First-principles data

When Hf2BaN3 in P-3m1, no. 164 is calculated with r²SCAN, the average volume per atom is 14 Å³/atom.
When Ta3Cd4SbO14 in R-3m, no. 166 is calculated with r²SCAN, the average volume per atom is 13 Å³/atom.
We ran r²SCAN on Cu2KH3P2O8F2 in C2/m, no. 12 and found that its average volume per atom is 11 Å³/atom.
When Ir2YO6 in P-31m, no. 162 is calculated with HSE06, the average volume per atom is 12 Å³/atom.
We ran r2SCAN+rVV10 on CsAsS6 in Pmn21, no. 31 (spin-unpolarized) and found that its average volume per atom is 29 Å³/atom.
When 211 MAX phase AlHf2C is calculated with r²SCAN, the average volume per atom is 17 Å³/atom.
When Ta24HgBa5O66 in P321, no. 150 is calculated with r²SCAN, the average volume per atom is 13 Å³/atom.
When CdSr2As2 in Cmc21, no. 36 is calculated with r2SCAN+rVV10, the average volume per atom is 29 Å³/atom. In the lab, it shows a volume of 28.52 Å³/atom (150 K, diffraction).